Simulation summary

GFN1-xTB (tight binding) predicts that ordered Al0.5Ga0.5P0.5As0.5 (space group R3m) has an average volume per atom of 22 Å³ per atom.
GGA-PBE gives TaNb2P3 (space group P-6m2) an average volume per atom of 16 Å³ per atom.
GGA-PBE gives TaNbO5 (space group P2_1/m) an average volume per atom of 14 Å³ per atom.
PET-OMAD-S (machine-learned potential) gives InP (indium monophosphide) an average volume per atom of 25 Å³ per atom. As measured, InP (F-43m) has a volume of 25.27 Å³/atom (diffraction).
GGA-PBEsol gives Nb (columbium) an average volume per atom of 17 Å³ per atom. As measured, Nb (Im-3m) has a volume of 18.07 Å³/atom (diffraction).
PET-OMat-S (machine-learned potential) predicts that AlBN2 (space group P-4m2) has an average volume per atom of 8 Å³ per atom.
r²SCAN predicts that Ba6GaBiO2 (space group P4/mmm) has an average volume per atom of 32 Å³ per atom.
SevenNet-0+D3(BJ) (machine-learned potential) predicts that NbS2Cl2 (space group C2/m) has an average volume per atom of 20 Å³ per atom. In experiments on it, the volume is 21.90 Å³/atom (diffraction).
PET-MAD-S 1.6+D3(BJ) (machine-learned potential) gives luzonite-type In0.25Ga0.75P an average volume per atom of 21 Å³ per atom.
LDA gives fluorite-type cobalt disilicide an average volume per atom of 12 Å³ per atom. As measured, it has a volume of 12.87 Å³/atom (diffraction).
r²SCAN gives ordered HfGe0.5Si0.5O4 (space group C2/m) an average volume per atom of 10 Å³ per atom.
SevenNet-0 (machine-learned potential) predicts that Al5N3As2 (space group I-4m2) (remark: doubtful: it relaxed to a cell whose proportions differ from the given one's by over 8%) has an average volume per atom of 15 Å³ per atom.
MACE-MPA-0 (machine-learned potential) predicts that LuNbO4 (lutetium orthoniobate) (space group P2/c) has an average volume per atom of 12 Å³ per atom.
GGA-PBEsol gives omega-titanium an average volume per atom of 16 Å³ per atom. When Ti (P63/mmc) is measured, the volume is 17.66 Å³/atom (diffraction).
GGA-PBEsol gives MgCd4HgSe6 (space group Cm) an average volume per atom of 28 Å³ per atom.
PET-OMat-S (machine-learned potential) gives Fe3Co4Ni (space group Amm2) an average volume per atom of 11 Å³ per atom.